DFT results

When Al7Ir5 in P3m1 is calculated with mBEEF (remark: doubtful: it includes the strain energy of another functional's geometry), the ΔE_f is -0.5 eV/atom.
We ran DFT (LDA) on BaSCl in C2/m and found that its orientationally averaged effective hole mass (harmonic average) is 1.381 m0.
In experiments on PtFe (P4/mmm), the volume is 13.80 Å³/atom (diffraction). We ran DFT-PBEsol on PtFe in R-3m and found that its average volume per atom is 14 Å³/atom.
When Ir2RuWO8 in Cmm2 ([100] axis strained uniaxially by +1%) is calculated with DFT (r2SCAN), the distance from ruthenium to the furthest atom in its first coordination sphere is 2.037 angstrom.
When Au2SnSb in P4/mmm (-0.8% uniaxial strain along [110]) is calculated with revTPSS, the N(E) within ~0.2 eV of E_F is 0.435 states/eV per atom, the average v_F is 11.60 10⁵ m/s, the strain energy per atom is 0.936 meV atom⁻¹ and the uniaxial stress (tension positive) is -1.507 GPa.
We ran DFT (r2SCAN) on Cd3HfRh8 in P3m1 and found that its ΔE_f is -0.2 eV/atom.
When HgPtF6 (R-3) is measured, the density is 7.55 g/cm³ (LiSbF6 type, powder) and a = 5.132 Å (LiSbF6 type). We ran DFT (r2SCAN) on HgPtF6 in R-3 and found that its density ρ is 7.493 g/cm³, its avg. NN distance r_NN is 1.997 angstrom, its unit cell dimension a is 5.117 angstrom, its lattice parameter c is 14.94 angstrom and its average of the 6 shortest interatomic distances from the Pt site is 1.952 angstrom.
We ran HLE17 on Al5InP2As4 in P3m1 ((0001)-plane biaxial strain: -1.5%) (remark: doubtful) and found that its conduction-band effective mass is 0.16 m0.
Experimentally, SiO2 (P42/mnm) has an optical gap of 8.75 eV (single crystal, 290 K, optical absorption threshold). We ran SCAN on SiO2 in C2/m and found that its theoretical direct gap E_g,dir is 6.818 eV.
When palmierite-type V2Sr3O8 (+2% equibiaxial strain in (10-10), other strain components zero) is calculated with DFT-PBEsol (remark: doubtful), the conduction-band effective mass is 2.00 m0.
We ran DFT (r2SCAN) on PtCs2F5 in P4/mmm and found that its index of refraction at 193 nm is 1.738 and its extinction coefficient κ (λ = 193 nm) is 0.148.
When NiPdCs2H6 in P-3m1 is calculated with TPSS (remark: doubtful: it includes the strain energy of another functional's geometry), the ΔE_f is -0.1 eV/atom.
We ran CHGNet 0.3.0 (machine-learned potential) on GaNi3 in I4/mmm and found that its average volume per atom is 11 Å³/atom.
When NbBiO4 in I41/a is calculated with DFT (r2SCAN), the orientationally averaged effective hole mass (harmonic average) is 1.268 m0.
We ran DFT (LDA) on α-Ta2C in P-3m1 (+2.25% [1-100]/[0001] shear strain) (remark: doubtful: the k-mesh, or the interpolation on it, may be too coarse) and found that its N(E) within ~0.2 eV of E_F is 0.254 states/eV per atom.
When Ir3TaO8 in R-3 is calculated with SevenNet-0 (machine-learned potential), the average volume per atom is 10 Å³/atom.
When Y3PdIn5 in P-62m (-0.75% uniaxial strain along [1-100]) is calculated with r²SCAN+SOC, the theoretical bandgap is 0.0 eV.
When VAuS2 in R-3m is calculated with DFT-PBEsol, the ΔE_f is -0.7 eV/atom.
We ran DFT-PBEsol on Pb5SnSe6 in P-3m1 (+3% biaxial strain in the (11-20) plane, other dimensions held) and found that its mean in-plane stress (negative in compression) is 3.258 GPa.
We ran rSCAN on a 2D slab of MoTe2 (biaxial in-plane strain ε = +3.2%) and found that its work function is 5.0 eV.
When CuPdCo4 in P-6 (under uniaxial strain of +1.6% in the [11-20] direction, other dimensions fixed) is calculated with SevenNet-l3i5 (machine-learned potential), the strain energy per atom is 2.513 meV atom⁻¹ and the uniaxial stress (tension positive) is 4.169 GPa.
When GaYS3 in Pnma is calculated with DFT-PBEsol, the average volume per atom is 19 Å³/atom.
As measured, unstrained NbTe2 (C2/m) has a volume of 26.20 Å³/atom (diffraction). We ran r²SCAN+D3(BJ) on NbTe2 in P-6m2 (-2% uniaxial strain along [1-100]) and found that its average volume per atom is 26 Å³/atom.
Experiment gives C6N6S3 (Pbca) at ambient pressure a volume of 18.88 Å³/atom (diffraction). When C6N6S3 in P21 (pressurized to 2 GPa) is calculated with HSE06+D3, the average volume per atom is 15 Å³/atom.
When DyCuPb in F-43m is calculated with MACE-MPA-0 (machine-learned potential), the bulk modulus B is 72 GPa.
We ran EV93 on Ga2Y2Sc3N7 in R3m ((0001)-plane biaxial strain: +2.4%) and found that its orientationally averaged effective hole mass (harmonic average) is 0.521 m0.
We ran DFT (r2SCAN) on V6C3P in R3 and found that its N(E) within ~0.2 eV of E_F is 0.681 states/eV per atom.
When Zn2Cd3Se3Te2 in R3m (pressurized to 2 GPa) is calculated with DFT (r2SCAN), the change in cell volume is -2.805 %.
When HgTeSe2 in C2/m is calculated with vdW-DF3-opt2 (remark: doubtful: the gap is so narrow that the bands may be inverted), the conduction-band effective mass is 0.20 m0.
When unstrained AlRhU (P-62m) is measured, the saturation moment per atom is 0.35 μB (single crystal, 2 K, SQUID magnetometry). When AlRhU in P-62m ([0001] axis strained uniaxially by +1.5%) is calculated with optB88-vdW, the net magnetization is 0.6 μB per atom.
We ran DFT (r2SCAN) on Zn6PbS7 in R3m and found that its theoretical direct gap E_g,dir is 1.282 eV.
We ran DFT (r2SCAN) on Hf2In2O7 in C2/m and found that its theoretical direct gap E_g,dir is 3.240 eV.